Calculations on Zr2NiSn in P2_1/m with r2SCAN yield a density of 7.454 g/cm³, a mean distance to the nearest neighbour of 2.652 Å, a lattice constant a of 5.685 Å, a lattice constant b of 3.784 Å, a lattice constant c of 7.889 Å and a β of the conventional cell of 109.1 °.
Calculations on Al4AsBi3 in P-43m with PBEsol yield a lowest optical phonon at the zone centre (negative if imaginary) of 42.03 cm⁻¹.
Calculations on LaAgCdSb2 in P3m1 (at a pressure of 3 GPa) with MN15-L (remark: doubtful: the gap is so narrow that the bands may be crossed or inverted) yield a calculated band gap of 0.1 eV.
With PBEsol, we obtain for TaCu3 in Fm-3m a bulk modulus of 195 GPa.
With vdW-DF-cx, we obtain for Cu2Sb-type MnAlGe in P4/nmm a density of states within about 0.2 eV of the Fermi level of 0.476 states/eV per atom, a spin polarisation near the Fermi level of -4.23 % and a largest spin moment on one atom of 2.151 μB. When it is measured, the ordered moment is 1.4 μB (powder, for Mn, neutron diffraction).
Calculations on TaIr2Cu in P4/mmm with HSE06 yield a calculated band gap of 0.0 eV.
With mBEEF, we obtain for SrCa3Cl8 in Pm-3m a mean electron effective mass of 0.88 m_e.
With HSE06, we obtain for CaZr2Pt2 in I4/mmm a density of states within about 0.2 eV of the Fermi level of 0.364 states/eV per atom, a shear modulus (Hill average) of 40.73 GPa, a Young's modulus (Hill average) of 109.2 GPa, an elastic constant C11 of 190.1 GPa, an elastic constant C12 of 72.59 GPa and an elastic constant C13 of 91.09 GPa.